compound  symmetry  system  measured  method  remark  theoretical bandgap [eV]
AlW  Cmmm, #65  -  -  WC  -  0.00
Ga3AlSb2As2  P-4m2, #115  -  -  r2SCAN meta-GGA  -  0.77
ordered Zr0.25Ti0.75O2  Cmmm, #65  (010) in-plane biaxial strain of -2.4%  -  PBEsol0  -  4.22
CdSnSe2  P-6m2  -  -  r2SCAN meta-GGA  -  0.00
Fe3NiB2  Fmm2, #42  ε_[001] = -1%, uniaxial  -  DFT (PBEsol)  -  0.00
CdFePBr  -  ultrathin sheet  -  HSE06 hybrid DFT  not the ground state  0.00
NbTi2C2Si  P-6m2  -  -  DFT (PBE)  -  0.00
bixbyite Ga2O3  -  -  Ga2O3 (β, C2/m): band gap 4.8 eV (298 K)  r2SCAN meta-GGA  -  3.18
Zr4Ti2NbMoSi8  Cm  -0.8% uniaxial strain along [010]  -  DFT (PBE)  -  0.00
MgPb2S2Se  Imm2, #44  (100) in-plane biaxial strain of +1%  -  HSE06 hybrid DFT  -  1.23
ordered Mg0.5Hg0.5Se  P63mc, #186  -  -  HSE06@PBE  -  1.01
TiAl3N4  Pm-3m, #221  lattice parameters set to TiGa3N4 values  -  DFT (PBE)  -  0.00
ordered Zr0.5Ti0.5O2  P-4m2, #115  -  Zr0.5Ti0.5O2 (alloy, Pbcn): band gap 3.65 eV (diffuse reflectance at room temperature)  GW (G₀W₀@PBE)  -  3.84
Na2TaNbO6  P4/mmm  -  -  r2SCAN+rVV10  -  2.04
TaNb3C2N2  I4/mmm, #139  (001) in-plane biaxial strain of -1.5%  -  DFT (PBEsol)  -  0.00
Al4SeS3  P3m1  -  -  RPBE+D3  -  1.39
GeY2Sb2Te7  P3m1, #156  -  -  GLLB-SC  -  0.92
ordered Sc0.5In0.5N  P4/mmm, #123  ε_[110] = -1%, uniaxial  -  PW91  -  0.43
Ga3B2N5  I-4m2, #119  -  -  HSE06 hybrid DFT  -  4.26
Cu2In5  I4/mmm, #139  under 4 GPa pressure  -  DFT (PBE)  -  0.00
ordered Ti0.5Hf0.5Ge  P-6m2, #187  -  -  DFT (PBE)  -  0.00
In2GaAlAs4  P3m1, #156  -  -  DFT (PBEsol)  -  0.00
ordered Zn0.5Cd0.5Te  P-4m2, #115  under 1.5 GPa pressure  -  DFT (PBEsol)  -  1.03
AgSn  Pmmn  -  -  r2SCAN meta-GGA  doubtful: it relaxed to a cell whose proportions differ from the given one's by over 8%  0.00
In2AlGaN4  Pm  -  -  HSE06@PBE  -  1.68
ZrHg3  Pm-3m  -  band gap 0 eV (a metal, no gap)  WC  -  0.00
P2O3  Fd-3m, #227  -  -  HSE06@PBE  -  5.45
Sr3Mo2O9  R-3c, #167  under 6 GPa pressure  -  HSE06@PBE  -  4.52
Pt3SeS5  P3m1, #156  (0001) in-plane biaxial strain of +1.5%  -  DFT (PBE)  -  0.00
Ga2Te5  I4/m, #87  -  Ga2Te5 (I4/m): smallest direct gap 1.36 eV (film, optical absorption corrected for scattering)  DFT (PBE)  -  0.76
TaNbAsP  Imm2, #44  -  -  r2SCAN meta-GGA  -  0.00
Sn3GeSi2N8  Pm, #6  ε_[010] = +1.5%, uniaxial  -  HSE06@PBE  -  2.27